First-principles data

Task: estimate the DFT (r2SCAN) result for ScZrN (Cm, #8).
Answer: magnetic moment 0.0 μB per atom

Task: estimate the r2SCAN+rVV10 result for Co2Zn2Al (I4/mmm, #139).
Answer: volume 12 Å³ per atom

Task: estimate the DFT (r2SCAN) result for GaMoO2 (P21/m, #11).
Answer: formation energy -1.6 eV per atom

Q: What does DFT (r2SCAN) give for Mn2Co2C (P4/mmm, #123)?
A: The density is 7.08 g/cm³, the energy above competing phases is 176 meV/atom, the cohesive energy is 4.68 eV/atom and the states at Fermi level is 0.42 per eV per atom.

Task: estimate the r2SCAN+rVV10 result for La12Ti12As25 (P3, #143) (without spin polarization).
Answer: volume 24 Å³ per atom

Q: What does DFT (r2SCAN) give for LiBH4 (P42/n, #86)?
A: The magnetic moment is 0.0 μB per atom.

Task: estimate the DFT (r2SCAN) result for AuGaSiF6 (R3m, #160).
Answer: magnetic moment 0.0 μB per atom

Q: What does r2SCAN+rVV10 give for Ni2MoSe5 (P3m1, #156)?
A: The magnetic moment is 0.0 μB per atom.

As measured, MgMoTeO6 (P21212) has a volume of 13.12 Å³/atom (296 K, diffraction).
Task: estimate the r2SCAN+rVV10 result for MgMoTeO6 (P21212, #18).
Answer: volume 13 Å³ per atom

Task: estimate the hybrid DFT (HSE06) result for Rb6Sr6Lu6Ag2SnTe7O42 (R-3, #148).
Answer: computed least direct gap 3.31 eV

Q: What does DFT (r2SCAN) give for the (101) surface of TiNiGe (Pnma) (no spin)?
A: The surface energy is 2.1 J/m².

Task: estimate the r2SCAN+DMFT at 600 K result for MgMnN2 (I-42d, #122) (double counting: following, bands: r2scan, kelvin: 600).
Answer: magnetic ions' share of the states at the poorer edge of the gap by DMFT, taken as 0 if there is no gap or a wide band sets it 0.00 %

Task: estimate the DFT (r2SCAN) result for a (11-2) slab of NaFeCr4S8 (Cm, #8) (remark: may be polar).
Answer: surface energy 0.5 J/m²

Task: estimate the r2SCAN+rVV10 result for Ta2NO7 (P-1, #2).
Answer: volume 12 Å³ per atom

Q: What does DFT (r2SCAN) give for the (210) surface of YNiSb (F-43m) (no spin)?
A: The surface energy is 1.4 J/m².

Q: What does DFT (r2SCAN) give for BaTiO (P4/nmm)?
A: The formation energy is -1.7 eV per atom.